First-principles data

Task: estimate the r²SCAN result for Co2Ni3Si10 [Immm] (-2% biaxial strain in the (001) plane).
Answer: computed E<sub>gap</sub> 0.00 eV

Task: estimate the GFN1-xTB (tight binding) result for tetragonal Al<sub>5</sub>PAs<sub>4</sub> [I-4m2, #119].
Answer: B<sub>0</sub> 68 GPa

Q: What does PBE give for trigonal GaAlAsSb [P3m1, #156]?
A: The volume is 26.7 Å^3/atom.

Q: What does PBE+D3(BJ) give for trigonal Zn<sub>2</sub>Cl<sub>3</sub>Br [P3m1, #156]?
A: The direction-averaged hole mass m<sub>h</sub> (harmonic mean) is 0.813 m₀, the Hill-averaged shear modulus G<sub>H</sub> is 11.30 GPa, the E<sub>Hill</sub> is 29.30 GPa, the second-order elastic constant C<sub>11</sub> is 71.15 GPa and the second-order elastic constant C<sub>12</sub> is 30.97 GPa.

Task: estimate the r²SCAN result for orthorhombic ZrFe<sub>6</sub>Si<sub>6</sub> (zirconium iron silicide) [Cmmm, #65].
Answer: computed E<sub>gap</sub> 0.00 eV

Q: What does r²SCAN give for cubic Nb-Ag compound Nb<sub>3</sub>Ag [Pm-3m, #221] (remark: without LO-TO splitting)?
A: The ω<sub>max</sub>(Γ) is 220 cm^-1.

Q: What does LDA give for RbGaCuN2 [P-4m2]?
A: The average DOS within approximately ±0.2 eV of the Fermi level is 0.772 states/eV per atom.

Q: What does LAK give for hexagonal PbGe (lead germanide) [P6<sub>3</sub>mc, #186] ((11-20) biaxial strain, ε = -0.75%)?
A: The computed E<sub>gap</sub> is 0.00 eV.

Q: What does LDA give for CsK2 [P63/mmc] (-2% biaxial strain in the (0001) plane)?
A: The volume is 71.9 Å^3/atom.

Task: estimate the PBEsol result for monoclinic Ga<sub>3</sub>AlO<sub>6</sub> (gallium aluminum oxide) [Cm, #8] (uniaxial [010] strain of +2%, laterally clamped) (remark: doubtful).
Answer: direction-averaged hole mass m<sub>h</sub> (harmonic mean) 4.956 m₀

Task: estimate the r²SCAN+rVV10 result for hexagonal WMoS<sub>2</sub>Te<sub>2</sub> [P-6m2, #187] (at 2 gigapascals) (remark: without LO-TO splitting).
Answer: ω<sub>max</sub>(Γ) 411 cm^-1

Q: What does PBE+U give for tetragonal YCo<sub>2</sub>F<sub>8</sub> (yttrium cobalt fluoride) [I-42m, #121]?
A: The largest atomic spin magnetic moment is 3.060 Bohr magnetons.

Task: estimate the PBE result for HfO2 [Pca21].
Answer: formation energy -3.59 eV atom⁻¹
Experimentally, HfO2 (phase not stated) has a formation enthalpy of -1118 kJ/mol (298 K).

Q: What does r²SCAN give for NiAs-type CrSb [P63/mmc]?
A: The total magnetic moment per atom is 1.50 μ_B/atom.

Task: estimate the GW (G0W0@LDA) result for wurtzite AlN ((0001) biaxial strain, ε = -0.8%).
Answer: computed direct gap E<sub>g</sub>,dir 6.231 eV
In the lab, unstrained AlN (2H, P63mc) shows a band gap of 6.2 eV (direct).

Task: estimate the CHGNet 0.3.0 (machine-learned potential) result for rhombohedral Co<sub>3</sub>TeO<sub>6</sub> [R-3, #148] (remark: doubtful: it relaxed to a cell whose proportions differ from the given one's by over 8%).
Answer: second-order elastic constant C<sub>44</sub> 27.77 GPa, Poisson's ratio (Voigt–Reuss–Hill average) 0.389, longitudinal acoustic velocity (polycrystalline average) 4.087 km/s, transverse sound velocity v<sub>t</sub> of the polycrystalline aggregate 1.743 km/s and θ<sub>D</sub> from elastic constants 259.2 K

Q: What does PBEsol give for monoclinic In-Au-Sn compound In<sub>3</sub>AuSn [Cm, #8] (+2.4% biaxial strain in (001), no Poisson relaxation)?
A: The computed E<sub>gap</sub> is 0.00 eV.

Q: What does PBEsol give for orthorhombic Sr<sub>2</sub>Mn<sub>2</sub>O<sub>5</sub> (strontium manganese oxide) [Pbam, #55] (spin-paired calculation)?
A: The unit-cell parameter a is 5.344 angstrom, the unit-cell edge length b is 10.49 angstrom, the lattice constant c is 3.762 angstrom, the density ρ is 5.749 g/cm^3 and the average distance from each atom to its closest neighbor is 2.012 angstrom.
Experimentally, Sr2Mn2O5 (Pbam) has a = 5.523, b = 10.761, c = 3.811 Å (diffraction, on the paper's own axes).

Task: estimate the PBE+D3 result for rock-salt CaS.
Answer: relative permittivity ε<sub>r</sub> (electronic contribution, averaged over directions) 5.037, long-wavelength index of refraction (isotropic average) 2.244 and birefringence (n<sub>e</sub> − n<sub>o</sub>) 0.000

Task: estimate the LDA result for tetragonal Pb<sub>4</sub>SnS<sub>3</sub>Te<sub>2</sub> [I4mm, #107] (+2% strain applied along the [110] axis) (remark: doubtful: the gap is so narrow that the bands may be crossed or inverted).
Answer: computed direct gap E<sub>g</sub>,dir 0.133 eV

Q: What does PET-OMAD-S+D3(BJ) (machine-learned potential) give for Al5P3As2 [Imm2] (remark: without LO-TO splitting)?
A: The ω<sub>max</sub>(Γ) is 447 cm^-1.

Q: What does r²SCAN+rVV10 give for a two-dimensional (2D) nanosheet of MoS<sub>3</sub> (molybdenum sulfide)?
A: The VBM depth below vacuum is 6.81 eV.

Task: estimate the LDA result for Sr2HfTiO6 [Amm2] (+0.75% biaxial strain in the (001) plane).
Answer: elastic strain energy 1.376 meV atom⁻¹ and mean in-plane stress (negative in compression) 2.506 GPa

Task: estimate the PBE result for rhombohedral MnZrO<sub>3</sub> (manganese zirconium oxide) [R3c, #161] ((0001) biaxial strain, ε = -2%).
Answer: computed E<sub>gap</sub> 1.79 eV